Computed values

We ran DFT (PBE) on cubic strontium disilicide and found that its formation enthalpy is -0.37 eV per atom. In experiments on SrSi2 (I41/amd), the formation enthalpy is -120.9 kJ/mol (298 K, Knudsen effusion mass spectrometry and weight loss). We ran DFT (PBEsol) on orthorhombic AgCu3O2(110) surface (space group No. 64) (8.7 Å film) and found that its calculated direct band gap is 0.253 eV. When Sr2ZnWO6 (space group Fm-3m) is calculated with DFT (PBEsol), the V/N is 12.5 Å³ per atom. When it is measured, the volume is 12.59 Å³/atom (diffraction). When hcp gadolinium(0001) surface (8.7 Å film) is calculated with revPBE, the maximum site-projected spin moment is 8.336 μB. We ran DFT (PBE) on orthorhombic ordered Ta0.5Nb0.5P(100) surface (space group No. 44) (5.0 Å film) and found that its vacuum work function is 4.39 eV. We ran DFT (PBEsol) on the neutral cerium vacancy (VCe) in hexagonal CeNiAs (space group No. 194) (24-atom cell, from the pure elements) and found that its formation enthalpy is 3.63 eV. When B2 cobalt aluminide(110) surface (space group No. 221) (12.1 Å film) is calculated with PET-MAD-S 1.6 (machine-learned potential), the specific surface energy is 2.41 J/m². When Bi substituting for Si (next to 1 Si and 3 Sn) in Si3CSn2 (space group P3m1) (1 in 12) is calculated with DFT-LDA (remark: doubtful: it includes the strain energy of another functional's geometry), the substitutional energy is 1.50 eV.